Calculated properties

YAgO2 (P63/mmc), +3.6% biaxial strain in the (0001) plane, other dimensions held
functional: HSE06@PBE
computed E_g^dir: 4.069 eV

CuIn (P4/mmm)
functional: r2SCAN
atomic volume: 17.0 Å^3/atom

beta-Si3N4 (P63/m)
functional: PBE0@PBE
computed E_gap: 6.45 eV
expt.: Si3N4 (amorphous): band gap = 5.0 eV (stoichiometric)

Janus SnSSe (#156)
functional: LAK
remark: doubtful: it includes the strain energy of another functional's geometry
formation energy per atom: -0.39 eV atom⁻¹

Pt3PdGeSi3 (#6), +3% biaxial strain in the (010) plane, other dimensions held
functional: r2SCAN
near-Fermi-level density of states (DOS, window half-width ≈ 0.2 eV): 0.265 states/eV per atom

TiCoNi2Al2 (#38), -0.8% uniaxial strain along [010]
functional: PBEsol
near-Fermi-level density of states (DOS, window half-width ≈ 0.2 eV): 0.605 states/eV per atom
ΔE vs. the undeformed cell: 0.462 meV per atom
applied uniaxial stress (σ > 0 for tension): -1.486 GPa

B2 AuCd (#221), +1% biaxial strain in the (110) plane, other dimensions held
functional: LDA
near-Fermi-level density of states (DOS, window half-width ≈ 0.2 eV): 0.235 states/eV per atom
average v_F: 15.53 10⁵ m/s
ΔE vs. the undeformed cell: 3.057 meV per atom
mean biaxial stress (tension positive): 3.019 GPa

Ti4GaAl3 (Pmmm), +1% biaxial strain in the (010) plane
functional: MACE-MPA-0 (machine-learned potential)
atomic volume: 16.2 Å^3/atom

Mo3SnS6Se2 (#156)
functional: LDA
remark: doubtful: it includes the strain energy of another functional's geometry
formation energy per atom: -0.71 eV atom⁻¹

Mg3Zn4O7 (#8), Cm order with 48% unlike pairs
functional: MACE-MPA-0 (machine-learned potential)
atomic volume: 12.3 Å^3/atom

AuRuV2O7 (#5)
functional: PET-OMat-S (machine-learned potential)
lowest ω_opt(Γ) (< 0 if imaginary): 76.79 cm-1

AgCuSn (#139), +2% uniaxial strain along [110]
functional: r2SCAN
atomic volume: 18.5 Å^3/atom

layered α-lithium aluminium oxide
functional: LDA
atomic volume: 7.8 Å^3/atom
expt.: LiAlO2 (P41212): volume = 10.52 Å³/atom (diffraction)

Mn2ZrWO8 (#38)
functional: PBE
lattice parameter along the a axis: 6.543 Å
cell length b: 5.912 Å
length of lattice vector c: 8.600 Å
density: 5.121 g/cm^3
average nearest-neighbour interatomic distance: 1.837 Å

Sc2InN3 (#71), -3.6% uniaxial strain along [100]
functional: AM05
m_e*: 0.39 m_0

TaGeC2 (#186)
functional: PBE
remark: doubtful
near-Fermi-level density of states (DOS, window half-width ≈ 0.2 eV): 0.344 states/eV per atom

Ni2Ag3Cu2Ga (#47), at 6 GPa
functional: WC
computed E_gap: 0.00 eV

GaAlO3 (Pm-3m)
functional: PBEsol
near-Fermi-level density of states (DOS, window half-width ≈ 0.2 eV): 0.420 states/eV per atom

V2WC3 (#190)
functional: LAK
atomic volume: 9.9 Å^3/atom

niobium(IV) telluride (#160), at 8 GPa
functional: PBE+D3(BJ)
near-Fermi-level density of states (DOS, window half-width ≈ 0.2 eV): 0.875 states/eV per atom
average v_F: 2.647 10⁵ m/s

Nb2W2CN (#99)
functional: PET-OMat-S (machine-learned potential)
second-order elastic constant C44: 118.6 GPa
VRH Poisson's ratio: 0.287
longitudinal wave velocity of the polycrystalline aggregate: 6.166 km/s
speed of sound (shear waves, polycrystal): 3.372 km/s
θ_D from the mean sound velocity: 475.9 K

antimony oxysulfide, 2D sheet, +2.4% uniaxial strain in its plane, at right angles to a shortest lattice vector
functional: LDA
EA: 3.70 eV

cadmium monosulfide (#186), on the lattice of HgS
functional: PW91
computed E_gap: 0.97 eV
expt.: unstrained CdS (P63mc): band gap = 2.4 eV (bulk)

PbZrO3 (Amm2)
functional: SevenNet-0 (machine-learned potential)
formation energy per atom: -2.46 eV atom⁻¹

ScGe2SbS5 (#156)
functional: LDA
m_e*: 0.78 m_0

forsterite (Mg2SiO4) (Pnma), -0.75% uniaxial strain along [100]
functional: HSE06@PBE
computed E_g^dir: 6.736 eV
expt.: unstrained Mg2SiO4 (forsterite, Pnma): band gap = 7.8 eV

SrCaHf2O6 (#38)
functional: PBEsol
m_e*: 0.64 m_0

HfTi2N3 (Immm)
functional: PBEsol
near-Fermi-level density of states (DOS, window half-width ≈ 0.2 eV): 0.399 states/eV per atom

θ-Al2Cu (#140), at 9 GPa
functional: EAM (force field)
atomic volume: 13.9 Å^3/atom
expt.: Al2Cu (I4/mcm) at ambient pressure: volume = 14.96 Å³/atom (diffraction)

CoC2N2S2, 2D sheet
functional: r2SCAN
total magnetic moment per atom: 0.43 Bohr magnetons per atom

Ba2SnTiO6 (P4/mmm), +4.5% biaxial strain in the (001) plane, other dimensions held
functional: PET-OMat-S (machine-learned potential)
remark: without LO-TO splitting
highest phonon wavenumber at q = 0 (without LO–TO splitting): 607 cm-1

GeSi3O8 (#5), -2.4% biaxial strain in the (001) plane
functional: HSE06@PBE
computed E_gap: 6.88 eV